DFT results

SnSc2La2Si (space group I4mm, No. 107), (001) in-plane biaxial strain of -0.5% / PBE / density of states N(E) averaged over approximately EF ± 0.2 eV: 1.399 states/eV per atom / ΔE vs. the undeformed cell: 0.454 meV atom⁻¹ / ⟨σ∥⟩ (tension positive): -0.563 GPa
SiSn (space group R-3m, No. 166) / LAK / density of states N(E) averaged over approximately EF ± 0.2 eV: 0.144 states/eV per atom
PdIrGe (space group P63/mmc) / PBE / density of states N(E) averaged over approximately EF ± 0.2 eV: 0.538 states/eV per atom
InB2P2As (space group I-4m2, No. 119) / PBEsol (remark: doubtful) / density of states N(E) averaged over approximately EF ± 0.2 eV: 0.037 states/eV per atom
Al2Li3 (space group R-3m, No. 166), (11-20) in-plane biaxial strain of +1.2% / PBE / density of states N(E) averaged over approximately EF ± 0.2 eV: 0.198 states/eV per atom / ΔE vs. the undeformed cell: 1.255 meV atom⁻¹ / ⟨σ∥⟩ (tension positive): 1.172 GPa
TaCrC2 (space group P3m1), on the lattice of TaCrN2 / PBE / density of states N(E) averaged over approximately EF ± 0.2 eV: 0.605 states/eV per atom / mean Fermi velocity ⟨vF⟩: 3.113 10⁵ m/s / spin polarisation of the electronic states near the Fermi level: -2.45 % / largest local magnetic moment (spin contribution): 1.543 μ_B
Co3Ru4 (space group R3, No. 146), at 10 gigapascals / PBEsol / density of states N(E) averaged over approximately EF ± 0.2 eV: 1.288 states/eV per atom
Al (space group Fm-3m) / rSCAN / density of states N(E) averaged over approximately EF ± 0.2 eV: 0.357 states/eV per atom / mean Fermi velocity ⟨vF⟩: 15.41 10⁵ m/s
Tl4AsF (space group R-3m, No. 166), [11-20] axis strained uniaxially by +1% / PBEsol (remark: doubtful) / density of states N(E) averaged over approximately EF ± 0.2 eV: 0.369 states/eV per atom
Pt2CoNiSi4 (space group Pm) / r2SCAN / density of states N(E) averaged over approximately EF ± 0.2 eV: 0.263 states/eV per atom
GeSi2C2Sn (space group Cm), -0.75% biaxial strain in the (100) plane / PBE / density of states N(E) averaged over approximately EF ± 0.2 eV: 0.103 states/eV per atom / ΔE vs. the undeformed cell: 1.530 meV atom⁻¹ / ⟨σ∥⟩ (tension positive): -1.988 GPa
Ti3HfSi2Ge2 (space group Pm, No. 6), [100] axis strained uniaxially by +2% / LDA / density of states N(E) averaged over approximately EF ± 0.2 eV: 0.297 states/eV per atom
NbVCN (space group R3m, No. 160) / PBE / density of states N(E) averaged over approximately EF ± 0.2 eV: 0.416 states/eV per atom / mean Fermi velocity ⟨vF⟩: 4.653 10⁵ m/s
α-zirconium monosilicide, (001) in-plane biaxial strain of -2.4%, no out-of-plane cell relaxation / PBEsol / density of states N(E) averaged over approximately EF ± 0.2 eV: 0.262 states/eV per atom / ΔE vs. the undeformed cell: 24.45 meV atom⁻¹ / ⟨σ∥⟩ (tension positive): -9.938 GPa
CsCoCl3 (space group P63/mmc) / LDA / density of states N(E) averaged over approximately EF ± 0.2 eV: 0.916 states/eV per atom / spin polarisation of the electronic states near the Fermi level: -99.77 % / largest local magnetic moment (spin contribution): 2.449 μ_B; vs experimental value: ordered moment 3.11 μB (for Co, extrapolated to 0 K, by neutron diffraction, on a single crystal)
Al2CoIr (space group Fm-3m, No. 225), [111] axis strained uniaxially by -1% / PBE / density of states N(E) averaged over approximately EF ± 0.2 eV: 0.386 states/eV per atom / mean Fermi velocity ⟨vF⟩: 3.590 10⁵ m/s